Calculated properties

compound, space group, system, measured, theory, remark, result
Mg6Zr3Sc5, Amm2, Amm2 order with 62% unlike pairs, -, MACE-MPA-0 (machine-learned potential), -, formation energy -0.04 eV per atom
Sr3Sc2O5Te, P4/mmm, -, -, DFT-HSE06, -, formation energy -3.10 eV per atom
BaVO3, Pm-3m, -, -, DFT (LDA), doubtful, net magnetic moment 0.04 μB per atom
GdWO4 (gadolinium tungsten oxide), Cmmm, -, -, MACE-MPA-0 (machine-learned potential), -, lowest optical phonon at the zone centre (negative if imaginary) 74.19 cm⁻¹
GdSc2ZnN (gadolinium scandium zinc nitride), P4/mmm, -, -, PBEsol+U+D3(BJ), -, bulk modulus 108 GPa
Cs2Li2NiPdSe4, Pmm2, -, -, r2SCAN+rVV10, -, volume 28.8 Å³ per atom
ScCoC (scandium cobalt carbide), P4_2/mmc, (110)-layered antiferromagnetic order, -, DFT (LDA), doubtful, net magnetic moment 0.00 μB per atom
intermetallic Zr4NiGa, P4/mcc, -, -, DFT-PBEsol, -, volume 18.8 Å³ per atom
K3AlF6, I4/mmm, -, -, r2SCAN0, -, calculated smallest direct gap 8.860 eV
CO2, P42/mnm, -, -, HSE06+D3, -, lowest optical phonon at the zone centre (negative if imaginary) 88.47 cm⁻¹
LiH3N3C3O3Cl, R3m, -, -, DFT-HSE06, -, formation energy -0.91 eV per atom
CoNi7Si2Ge2, Pm, -1% (010) biaxial strain, -, DFT-r2SCAN, -, lattice constant a 5.015 Å; lattice constant b 3.736 Å; lattice constant c 7.031 Å; density 8.461 g/cm³; mean distance to the nearest neighbour 2.314 Å; shortest distance from Ge to its first shell of neighbours 2.312 Å
LaZrN2 (lanthanum zirconium nitride), R-3m, +1.5% (0001) biaxial strain, -, rev-vdW-DF2, -, volume 14.8 Å³ per atom
CdHg2S2Se, R3m, -1.5% (0001) biaxial strain, -, PET-OMAD-S (machine-learned potential), -, volume 25.8 Å³ per atom
intermetallic Ti2RuNi2Al5, P4/mmm, -, -, PET-OMat-S (machine-learned potential), -, bulk modulus 136 GPa
C9H8ClNO3, P-1, under 3 GPa pressure, "C9H8ClNO3 (P-1) at ambient pressure: volume 10.76 Å³/atom (120 K, diffraction)", PET-MAD-S 1.6+D3(BJ) (machine-learned potential), -, volume 8.9 Å³ per atom